## Y4N3 (#166), (11-20) surface plane, 8.6 Å slab
r2SCAN+D3(BJ)-ATM results
remark: doubtful: it includes the strain energy of another functional's geometry
surface energy per unit area: 2.04 J/m^2

## InAl3P2As2 (#160), (11-20) surface plane, 8.0 Å slab
MACE-MPA-0+D3(BJ) (machine-learned potential) results
surface energy per unit area: 0.85 J/m^2

## Ti3Pt5 (P4/mmm)
SevenNet-0 (machine-learned potential) results
average volume per atom: 15.9 Å³ per atom
measured: Ti3Pt5 (Ibam): volume = 15.21 Å³/atom (diffraction)

## face-centered cubic Pt, (3 1 1) surface plane, 9.5 Å slab
WC results
remark: doubtful: it includes the strain energy of another functional's geometry
surface energy per unit area: 2.17 J/m^2
measured: Pt (Fm-3m): mean surface energy = 2.28 J/m² (polycrystal)

## CsBF4 (#62), Ra substitutional on Cs, substituted fraction x = 1/4
r²SCAN results
substitution energy E_sub: 1.38 eV

## RuRh3 (#194), (0001) surface plane, 6.5 Å slab
r²SCAN results
work function: 5.24 eV

## Sr2Pd2Ag (#127), (1 0 0) surface plane, 18.5 Å slab
GGA-PBEsol results
DOS within ~0.2 eV of EF: 0.459 states/eV per atom

## Ca4LaSe5 (#139)
GGA-PBEsol results
average volume per atom: 25.7 Å³ per atom

## Pb4SnTe5 (#71), (1 0 0) surface plane, 9.1 Å slab
HSE results
calculated smallest valence-to-conduction band gap at the same k-point: 1.230 eV
measured: Pb0.8Sn0.2Te (alloy, Fm-3m): band gap = 0.21 eV (300 K, p-type, electrolyte contact, near-surface region, capacitance-voltage extrapolation)

## W2CoNi (#12)
GGA-PBEsol results
polycrystalline transverse sound velocity: 2.164 km s⁻¹
elastic Debye temperature θD: 307.7 K

## VIrCuGa (#216), (1 1 0) surface plane, 14.7 Å slab
GGA-PBEsol results
nearest-neighbor distance averaged over all atoms: 2.512 Å
height difference between the highest and lowest nuclei in the film: 12.92 Å
minimum distance between any two atoms: 2.411 Å

## Ag5Al (#59)
LDA results
DOS within ~0.4 eV of EF: 0.289 states/eV per atom